Formula	Symmetry	Functional	Volume [Å³/atom]	observed
Re3TeSe4	P-1, triclinic	r2SCAN+rVV10	23.8	-
Au3Y2BaGe3	P3m1, trigonal	PBE	23.6	-
AlCdFe3B3	Cmcm, orthorhombic	r2SCAN	10.6	-
ThRu3Si2	P6/mmm	r2SCAN+rVV10	16.2	-
CdSO4	I-42m, tetragonal	r2SCAN	11.9	CdSO4 (Pmn21): volume 12.12 Å³/atom (diffraction)
Ir5Th4Ba	Cmcm, orthorhombic	PBE	24.7	-
Al2CuNi	P-3m1, trigonal	r2SCAN	13.1	-
Cu2Zn4Si2O9	Cmc21	r2SCAN	13.0	-
Hg4Nb2Ta8C5	P-3m1, trigonal	r2SCAN	15.9	-
Al4Pu	I4/mmm, tetragonal	r2SCAN	19.8	-
PrNiH3	Cmcm	r2SCAN	10.8	-
Zr2Br6Cl	C2/m, monoclinic	vdW-DF-cx	30.7	-